DFT results

Calculations on spinel MgV2O4 [Fd-3m] (+1.6% axial strain along [001] at fixed cross-section) with LDA (remark: not the ground state) yield an electronic DOS in a window of about ±0.4 eV centered on the Fermi energy of 0.669 states/eV per atom, a DOS spin polarization near E_F of 78.90 % and a largest single-site spin moment (m_max) of 1.968 Bohr magnetons. Experimentally, MgV2O4 (Fd-3m) has an ordered moment of 0.47 μB (for V, the component along c, at a low temperature, by neutron diffraction, on a single crystal). Calculations on Na2 S4 Sn1 Sr1 [I-42m] with GW (G₀W₀@LDA) yield a calculated E_g (direct) of 3.757 eV. In experiments on Na2 S4 Sn1 Sr1 (trigonal, R3c), the band gap is 3.12 eV. Calculations on Al4 Ir1 Pt4 Rh1 [C2/m] with HSE yield an E_form of -1.0 eV/atom. Calculations on Au1 V6 Zn1 [Pm-3] with HSE yield an electronic DOS in a window of about ±0.2 eV centered on the Fermi energy of 0.489 states/eV per atom, a DOS spin polarization near E_F of 27.72 % and a largest single-site spin moment (m_max) of 0.698 Bohr magnetons. With HSE, we obtain for Na1 Rb1 S1 [F-43m] a calculated band-gap energy of 3.0 eV. With r²SCAN, we obtain for Ir3 Mg1 Nb2 [P4/mmm] a lattice parameter a of 2.952 angstrom, a lattice constant c of 10.77 angstrom, a density of 13.92 g/cm³ and a mean nearest-neighbor separation of 2.728 angstrom. Calculations on Al1 As1 Se1 Si1 [P3m1] with rev-vdW-DF2 yield an average volume per atom of 24 Å³ per atom. Calculations on V2O [P-3m1] with LAK yield an electronic DOS in a window of about ±0.2 eV centered on the Fermi energy of 0.660 states/eV per atom and an average v_F of 2.626 10⁵ m/s. Calculations on Ge1 Ni2 Ru2 Si1 [P4mm] (lattice fixed to that of Pt2Ni2GeSi) with LAK yield a net spin moment of 0.6 μ_B/atom. Calculations on As1 Ca2 P1 S6 [R3] with r²SCAN+D3(BJ) yield a min. optical phonon freq. at Γ (imag. as negative) of 40.57 cm⁻¹. Calculations on Cu1 Mo1 Ni1 [I4mm] with GGA-PBEsol (remark: without LO-TO splitting) yield a top zone-centre optical mode of 257 cm⁻¹. With GGA-PBEsol, we obtain for Cu3 O4 Sr1 [P4/mmm] an E_form of -1.1 eV/atom. With SevenNet-0 (machine-learned potential), we obtain for Li3Sb (lithium antimonide) [Fm-3m] (under +3.6% shear between [110] and [001]) an elastic strain energy of 2.022 meV/atom and a σ_shear of 1.023 GPa. With HSE, we obtain for NaZnSb (sodium zinc antimonide) [F-43m] a calculated band-gap energy of 0.8 eV. Calculations on Mo1 Zr1 [P4/nmm] with r²SCAN yield an electronic DOS in a window of about ±0.2 eV centered on the Fermi energy of 0.962 states/eV per atom, a direction-averaged Drude plasma frequency of 5.192 eV, an ω_p (basal plane) of 5.564 eV, a c-axis Drude plasma frequency of 4.352 eV, a direction-averaged resistivity scaling figure of merit (ρ_0λ) of 9.200 10⁻¹⁶ Ω m² and a bulk resistivity × MFP, basal plane of 7.917 10⁻¹⁶ Ω m². With GGA-PBEsol, we obtain for Mo2RhNi [Pmmm] a compression modulus of 279 GPa. Calculations on Ge2 Ni3 Pd3 Si1 [P-62m] with r²SCAN yield a lattice parameter a of 6.211 angstrom, a lattice constant c of 3.515 angstrom, a density of 9.455 g/cm³ and a mean nearest-neighbor separation of 2.381 angstrom. With r²SCAN, we obtain for B1 Fe1 Y1 [P4/nmm] a lattice parameter a of 3.439 angstrom, a lattice constant c of 8.070 angstrom, a density of 5.413 g/cm³, a mean nearest-neighbor separation of 2.311 angstrom and a mean separation ⟨d⟩ between boron and its 4 closest neighbors of 2.092 angstrom. With HSE, we obtain for LaRhPdAu [Pmmm] (remark: doubtful: it includes the strain energy of another functional's geometry) an E_form of -0.8 eV/atom. With GGA-PBEsol, we obtain for Ba3 In2 O9 W1 [P-3m1] (remark: without LO-TO splitting) a top zone-centre optical mode of 820 cm⁻¹. With HSEsol, we obtain for Au1 Ga1 Y1 [P63/mmc] (remark: without LO-TO splitting) a top zone-centre optical mode of 210 cm⁻¹. With PET-OMat-S (machine-learned potential), we obtain for CaGaAlS4 [Cmcm] a compression modulus of 54 GPa. With GGA-PBEsol, we obtain for fluorite-type platinum dialuminide (+2.4% [111] uniaxial strain) an electronic DOS in a window of about ±0.2 eV centered on the Fermi energy of 0.396 states/eV per atom, an average v_F of 9.803 10⁵ m/s, an elastic strain energy of 4.049 meV/atom and a stress along the uniaxial loading direction (positive for tension) of 2.930 GPa. With GGA-PBEsol, we obtain for Ga1 La1 Pt1 [P63/mmc] an E_form of -1.0 eV/atom. Calculations on Ba1 La1 O4 Ru1 [I4mm] with PBEsol+DMFT yield a largest local d moment surviving at long times in the paramagnet of 0.569 Bohr magnetons, a maximum instantaneous local moment of a d shell of 1.373 Bohr magnetons and a ratio of the quasiparticle effective mass to the band mass of 1.910. Calculations on Ag3 Al2 In1 Y6 [Immm] with HSE12s yield an average volume per atom of 25 Å³ per atom. Calculations on Br2 Ca3 Cl1 Sb1 [P4/mmm] with GGA-PBEsol yield an ε_∞ (isotropic average) of 5.136, a mean long-wavelength refractive index of 2.266 and a Δn (n_e − n_o) of 0.056. With GGA-PBEsol, we obtain for LuTi2Al3Ga [Fmm2] an average volume per atom of 17 Å³ per atom. With r²SCAN+D4, we obtain for Al2 Ba1 Ca1 In2 Te8 [P422] an average volume per atom of 35 Å³ per atom. Calculations on germanium disulfide-II with r²SCAN0 yield a calculated band-gap energy of 4.5 eV. As measured, GeS2 (phase not stated) has a band gap of 3.4 eV. Calculations on Be2 Hg1 S2 Se1 [R3m] with HSE (remark: without LO-TO splitting) yield a top zone-centre optical mode of 605 cm⁻¹. With r²SCAN, we obtain for SrCaPt3Zn [R3m] (at 10 GPa) an electronic DOS in a window of about ±0.2 eV centered on the Fermi energy of 0.250 states/eV per atom.